{"formula": "Cu2ZnSiTe2S2", "sg": "Fmm2, No. 42", "xc": "DFT (r2SCAN)", "shear modulus μ [GPa]": 31, "elastic modulus [GPa]": 80}
{"formula": "Sc2Hf3Ge4(3 0 -2)", "sg": "P2_1/c, No. 14", "xc": "DFT (r2SCAN)", "work function Φ [eV]": 3.85}
{"formula": "GdFeO3", "sg": "Pnma, No. 62", "experiment": "formation enthalpy = -1370 kJ/mol (compiled experimental thermochemistry)", "xc": "r²SCAN+U", "formation enthalpy [eV per atom]": -2.81}
{"formula": "TmTl7", "sg": "Fm-3m, No. 225", "xc": "DFT (r2SCAN)", "bulk elastic modulus [GPa]": 43}
{"formula": "Mn3AlC", "sg": "Pm-3m, No. 221", "xc": "DFT (r2SCAN)", "solar absorptance αs (flat surface) [%]": 49, "daylight transmittance at a film thickness of 200 nm [%]": 0.00, "−Re(ε)/Im(ε) at a wavelength of 555 nm": 0.00, "reflectivity R(λ = 555 nm) [%]": 49}
{"formula": "Ba3Nb4O12", "sg": "Im-3m", "xc": "Boltzmann equation in the hybrid HSE06", "relative coherence contribution to the lattice thermal conductivity at 300 K (BTE, HSE06) [%]": 8.48, "HSE06-BTE average phonon linewidth normalized by frequency at 300 K [%]": 1.94}
{"formula": "ScTi2Al5", "sg": "I4/mmm", "case": "(001) surface", "xc": "DFT (r2SCAN)", "surface energy [J m-2]": 1.58}
{"formula": "Pd13Se2", "sg": "P-1, No. 2", "xc": "DFT (r2SCAN)", "bulk elastic modulus [GPa]": 139}
{"formula": "NbPt2(0 0 1)", "sg": "Immm, No. 71", "xc": "DFT (r2SCAN)", "work function Φ [eV]": 5.22}
{"formula": "NaAlS2", "sg": "I-42d", "xc": "DFT (r2SCAN)", "formation enthalpy [eV per atom]": -1.42}
{"formula": "layered perovskite Sr2TiO4", "experiment": "band gap = 3.33 eV (Ruddlesden-Popper n=1 layered perovskite, tetragonal, powder, UV-Vis diffuse reflectance)", "xc": "hybrid DFT (HSE06)", "calculated energy band gap [eV]": 3.54}
{"formula": "Tb3CuO6", "sg": "P-1, No. 2", "xc": "r²SCAN+U", "crystal density [g/cm³]": 8.12, "energy above the convex hull of competing phases [meV per atom]": 29}